Simulation summary

ZnCdCl$_4$ (P222$_1$, #17) / optB88-vdW / conduction-band effective mass: 0.44 m_0
WSSe (P-6m2), +3.6% shear strain between [1-100] and [0001] / LDA / E(ε) − E(0): 1.525 meV atom⁻¹ / shearing stress (τ): 0.710 GPa
ScO (P6$_3$/mmc, #194) / GGA-PBEsol / D(E) averaged from about 0.2 eV below to about 0.2 eV above E$_F$: 0.314 states/eV per atom / polarization-averaged intraband plasma energy: 4.513 eV / ħω_p,ab: 2.973 eV / Drude plasma frequency for light polarized along c: 6.589 eV / directionally averaged resistivity–mean free path product: 13.29 10⁻¹⁶ Ω m² / resistivity–mean free path product in the basal plane: 31.65 10⁻¹⁶ Ω m²
TiRh$_2$Sn (I4/mmm, #139) / r²SCAN / lowest optical phonon frequency at Γ (imaginary shown as negative): 119.4 1/cm
Mo2SiGe (P2/m) / PET-OMAD-S (machine-learned potential) / lowest optical phonon frequency at Γ (imaginary shown as negative): -148.8 1/cm
BaHfS$_3$ (Cmmm, #65) / LDA (remark: doubtful: it includes the strain energy of another functional's geometry) / E$_f$: -1.95 eV/atom
ZrTiSi (Ima2, #46) / GGA-PBEsol / isotropic aggregate V$_P$: 6.965 km/s / S-wave velocity of the polycrystalline material: 4.156 km/s / Debye temperature (elastic): 531.9 K
SnSi$_4$GeC$_4$ (Cm, #8) / LDA (remark: doubtful: it includes the strain energy of another functional's geometry) / mixing energy relative to SnSi$_4$Ge$_5$ and SnSi$_4$C$_5$ in the Imm2 structure: 191.5 meV atom⁻¹
CoNiVSi$_3$ (I2$_1$2$_1$2$_1$, #24) / LDA (remark: doubtful: the gap is so narrow that the bands may be crossed or inverted) / calculated energy band gap: 0.04 eV
Rb3KSeSO6 (P3m1, No. 156) / r2SCAN+D3(BJ) / E$_f$: -1.78 eV/atom
K$_2$MgC$_2$O$_6$ (R$\bar{3}$m, #166) / AM05 (remark: doubtful: it includes the strain energy of another functional's geometry) / E$_f$: -1.90 eV/atom
Cs4TlI4Cl (I4), +0.8% uniaxial strain along [100] / GGA-PBEsol / lowest optical phonon frequency at Γ (imaginary shown as negative): 23.04 1/cm
KSbTe$_2$ (R$\bar{3}$m, #166) / GGA-PBEsol / G$_{Hill}$: 16.48 GPa / E$_{VRH}$: 41.61 GPa / c$_{11}$: 55.04 GPa / c$_{12}$: 14.48 GPa / c$_{13}$: 19.62 GPa
K$_2$AgSb (Cmcm, #63) / LAK / E$_f$: -0.50 eV/atom
BaSrGe$_4$Sb$_4$ (P2/m, #10) / rVV10 / incompressibility: 36 GPa
wurtzite ZnO, +1% uniaxial strain along [1-100] / optB88-vdW (remark: without LO-TO splitting) / highest-frequency Γ mode without LO–TO splitting: 546 1/cm; vs observed: ZnO (P63mc): highest zone-centre phonon 552 cm⁻¹ (the silent B1 mode, at 10 K, by inelastic neutron scattering, on a single crystal)
Ac$_4$Se$_3$SCl$_4$ (P$\bar{4}$3m, #215) / r²SCAN / conduction-band effective mass: 0.67 m_0
L12 PtNi$_3$, +2% biaxial strain in the (110) plane, other dimensions held / r²SCAN / D(E) averaged from about 0.2 eV below to about 0.2 eV above E$_F$: 1.112 states/eV per atom / average Fermi velocity: 3.015 10⁵ m/s / spin polarization ratio near the Fermi energy: -71.30 % / maximum spin magnetic moment on a single atom: 0.920 μ_B / E(ε) − E(0): 12.61 meV atom⁻¹ / mean in-plane stress σ$_∥$ (positive = tensile): 8.532 GPa
MgAuIn (F$\bar{4}$3m, #216) / r²SCAN / calculated energy band gap: 0.00 eV
Lu$_4$Te$_3$SeS$_3$ (C2, #5) / PET-OMAD-S+D3(BJ) (machine-learned potential) / E$_f$: -1.49 eV/atom
EuNiZnAl$_2$ (I4mm, #107) / r²SCAN / S-wave velocity of the polycrystalline material: 2.473 km/s / Debye temperature (elastic): 312.0 K
beta-GaS (P63/mmc), started as P63/mmc / DD-RSH-CAM / calculated energy band gap: 2.62 eV; vs observed: band gap 2.5 eV
SbAs$_3$S$_2$Se$_4$ (Cm, #8) / SCAN0 (remark: doubtful: it includes the strain energy of another functional's geometry) / mixing energy relative to Sb$_2$SSe$_2$ and As$_2$SSe$_2$ in the R$\bar{3}$m structure: -17.84 meV atom⁻¹
Ti2SnSSe5 (P3m1) / r2SCAN+D3(BJ) / cell volume per atom: 23.0 Å3/atom
scheelite LuNbO$_4$ (I4$_1$/a, #88) / WC / cell volume per atom: 11.7 Å3/atom
Nb$_4$C$_2$PS (P$\bar{6}$m2, #187) / SevenNet-l3i5 (machine-learned potential) / lowest optical phonon frequency at Γ (imaginary shown as negative): 66.76 1/cm
GeSe$_2$ (I4/mcm, #140) / LDA / cell volume per atom: 21.5 Å3/atom
TaPd$_2$Al (P4/mmm, #123), +2% biaxial strain in the (001) plane, other dimensions held / LDA / D(E) averaged from about 0.2 eV below to about 0.2 eV above E$_F$: 0.623 states/eV per atom / average Fermi velocity: 5.265 10⁵ m/s / E(ε) − E(0): 15.52 meV atom⁻¹ / mean in-plane stress σ$_∥$ (positive = tensile): 8.137 GPa
HfFe$_5$ (F$\bar{4}$3m, #216) / LDA / cell volume per atom: 11.9 Å3/atom
NbPdPt (I4mm) / GGA-PBEsol / cell volume per atom: 15.8 Å3/atom
TiW$_2$NbC$_4$ (Pmm2, #25) / optPBE-vdW / D(E) averaged from about 0.2 eV below to about 0.2 eV above E$_F$: 0.402 states/eV per atom
Ba$_2$CuZn (R3m, #160) / PET-OMat-S (machine-learned potential) / c$_{44}$: 1.54 GPa / Poisson's ratio (Hill): 0.268 / isotropic aggregate V$_P$: 1.835 km/s / S-wave velocity of the polycrystalline material: 1.033 km/s / Debye temperature (elastic): 101.3 K